First-principles data

According to RPBE, manganese telluride (MnTe) [I-4m2] has a net magnetic moment of 0.0 μB/atom.
According to PET-OMat-S (machine-learned potential), Co₂Fe₂BC [Pm] (uniaxial strain ∥ [100]: +3%) has a volume of 10 Å³/atom.
At the PBEsol level, Sn₃Ge₂Si [Cm] shows a volume of 28 Å³/atom.
According to PBE, AlCo₂Sm₆ [Immm] has a lattice constant a of 9.464 Å, a lattice constant b of 9.777 Å and a lattice constant c of 10.12 Å.
At the SevenNet-0 (machine-learned potential) level, AlIn₄As₅ [I-4] shows a volume of 28 Å³/atom.
At the PBE level, AlGa₂N₃ [Cm] (under uniaxial strain of +3% in the [100] direction, other dimensions fixed) shows a hole mass (harmonic mean over directions) of 0.487 m_e, an energy relative to the unstrained cell of 10.28 meV/atom and a uniaxial stress, positive in tension of 9.336 GPa.
According to r2SCAN, K6V2O7 [P21/c] has a largest spin moment on one atom of 0.860 μB.
At the PBEsol level, Ti₃HfSi₄ [Pm] (+2% equibiaxial strain in (001)) shows a density of states within about 0.2 eV of the Fermi level of 0.303 states/eV per atom, an energy relative to the unstrained cell of 10.06 meV/atom and a mean in-plane stress, positive in tension of 5.502 GPa.
At the LDA level, MgSrSe₂ [R-3m] (remark: doubtful) shows a mean electron effective mass of 0.16 m_e.
According to PBE, Cu3O2Se [P-6m2] has a volume of 14 Å³/atom.
According to r2SCAN, FeSi-type ruthenium monosilicide [P2₁3] has a density of 8.237 g/cm³, a mean distance to the nearest neighbour of 2.378 Å, a lattice constant a of 4.705 Å and a mean distance from the Ru site to its 7 nearest neighbours of 2.529 Å. Experiment gives RuSi (P213) a density of 8.25 g/cm³ (FeSi type) and a = 4.703 Å (FeSi type).
At the PBE+D3(BJ) level, W4Se3Te5 [Pm] (+0.5% biaxial strain in the (001) plane) shows a density of states within about 0.4 eV of the Fermi level of 0.272 states/eV per atom, an energy relative to the unstrained cell of 0.627 meV/atom and a mean in-plane stress, positive in tension of 0.964 GPa.
According to HSE06, HgMgS₂ [P-4m2] (lattice fixed to that of CdHgS₂) has a theoretical band gap of 1.8 eV.
According to PBEsol, pyrophanite (manganese titanate) [R-3] (-3% equibiaxial strain in (0001)) has a volume of 10 Å³/atom. Measurements on unstrained MnTiO3 (R-3) find a volume of 10.89 Å³/atom (diffraction).
According to PBE, Ga₃B₃N₅As [Cm] (uniaxial strain ∥ [100]: +2.4%) (remark: doubtful: the gap is so narrow that the bands may be inverted) has a mean electron effective mass of 0.34 m_e.
At the PET-OMAD-S (machine-learned potential) level, Zn4TeSSe2 [P3m1] (-1% biaxial strain in the (0001) plane) shows an energy relative to the unstrained cell of 1.794 meV/atom and a mean in-plane stress, positive in tension of -1.272 GPa.
According to HSE06@PBE, AlGa₃O₆ [Cm] (-1.6% equibiaxial strain in (001)) has a theoretical band gap of 4.7 eV. As measured, Al0.5Ga1.5O3 (alloy, monoclinic beta, C2/m) has a band gap of 5.15 eV (film, XPS energy loss onset).
At the PBEsol level, rock-salt tin monophosphide [Fm-3m] shows a volume of 21 Å³/atom.
According to PBEsol, RuNb [R-3m] has a lattice constant a of 2.840 Å, a lattice constant c of 13.26 Å, a density of 10.44 g/cm³ and a mean distance to the nearest neighbour of 2.751 Å.
At the SCAN level, 2H-WSe2 [P63/mmc] shows a theoretical smallest direct gap of 1.568 eV. In the lab, WSe2 (P63/mmc) shows a smallest direct gap of 1.69 eV (0 K, reflectance of the A exciton).
At the PBE level, Hg₃Zn₃BeS₇ [R3m] shows a mean electron effective mass of 0.10 m_e.
At the r2SCAN level, B2 RuTi (-0.8% equibiaxial strain in (110)) shows a density of states within about 0.2 eV of the Fermi level of 0.239 states/eV per atom, a mean Fermi velocity of 6.791 10⁵ m/s, an energy relative to the unstrained cell of 2.323 meV/atom and a mean in-plane stress, positive in tension of -3.350 GPa.
According to PBE, Sn₂Hg₂SeTe₃ [P4/mmm] has a volume of 30 Å³/atom.
At the PET-MAD-S 1.6 (machine-learned potential) level, Ga₂InB₃As₂P₄ [P1] shows an elastic Debye temperature of 481.4 K.